Computed values

## MgTiO3 (C2/m)
DFT (PBE) results
static relative permittivity: 10
experiment: MgTiO3 (R-3): static permittivity 16

## GaAl2N3 (Cm)
DFT (PBE) results
static relative permittivity: 9

## ThOS (P4/nmm)
DFT (PBEsol) results
remark: doubtful
static relative permittivity: 25

## GaAl4P5 (R3m)
DFT (PBE) results
static relative permittivity: 11

## Li2GaAlO4 (C2/m)
DFT (PBE) results
static relative permittivity: 15

## Sc4AlInN6 (C2)
DFT (PBE) results
static relative permittivity: 53

## AlGaN2 (Cm)
DFT (PBE) results
static relative permittivity: 10

## MgGeO3 ilmenite
DFT-LDA results
static relative permittivity: 10
experiment: MgGeO3 (Pbca): static permittivity 6.8 (polycrystal, microwave dielectric measurement)

## LiNCO (Cm)
DFT (PBE) results
static relative permittivity: 11

## GaN
DFT (PBE) results
static relative permittivity: 11
experiment: static permittivity 9 (300 K)

## wurtzite BeO (P6_3mc)
DFT (PBE) results
static relative permittivity: 7
experiment: static permittivity 6.8 (ceramic)

## Ba4I5Cl3 (Pm)
r2SCAN meta-GGA results
static relative permittivity: 9

## SiGe5N8 (I-4)
DFT (PBEsol) results
static relative permittivity: 12

## Sc2GaAl3N6 (C2/m)
DFT (PBE) results
static relative permittivity: 37

## ScAl3N4 (P-43m)
DFT (PBEsol) results
static relative permittivity: 10
experiment: Sc0.25Al0.75N (alloy, wurtzite, P63mc): static permittivity 22 (film, along c, 300 K, capacitance-voltage)

## CdSnO3 (R32)
DFT (PBEsol) results
remark: doubtful
static relative permittivity: 14

## Na3In2CoO6 (C2/m)
DFT (PBEsol) results
remark: doubtful
static relative permittivity: 12

## Ca3MgF8 (Pm-3m)
DFT (PBE) results
static relative permittivity: 12

## RbO (Immm)
DFT (PBEsol) results
static relative permittivity: 6

## HfSnSi2O8 (Immm)
DFT (PBEsol) results
static relative permittivity: 16

## B4SbAs3 (P-43m)
DFT (PBE) results
remark: doubtful
static relative permittivity: 11

## Mg2TiGeO6 (R3)
DFT (PBEsol) results
static relative permittivity: 15

## scheelite-type PbMoO4
DFT (PBEsol) results
static relative permittivity: 26
experiment: static permittivity 40.6 (along c, 297.5 K, dielectric measurement at 1.59 kHz)

## Sn2Si3GeN8 (Pm)
DFT (PBEsol) results
static relative permittivity: 11

## Al6AsP5 (P31m)
DFT (PBE) results
static relative permittivity: 11

## Ba2ZrSnO6 (Fm-3m)
DFT (PBEsol) results
static relative permittivity: 26

## NaLiC2 (Imm2)
DFT (PBEsol) results
static relative permittivity: 7

## KRbSn2O3 (R-3m)
DFT-LDA results
remark: doubtful
static relative permittivity: 12

## NaAgN2O4 (Cm)
DFT (PBE) results
static relative permittivity: 6
experiment: NaAgN2O4 (phase not stated): static permittivity 4.5 (298 K, at 9.4 GHz)

## BaBiO2Cl (Cmcm)
DFT (PBEsol) results
static relative permittivity: 13

## LiMg4B3N6 (Im-3m)
r2SCAN meta-GGA results
static relative permittivity: 26

## antifluorite Li2S
DFT (PBEsol) results
static relative permittivity: 7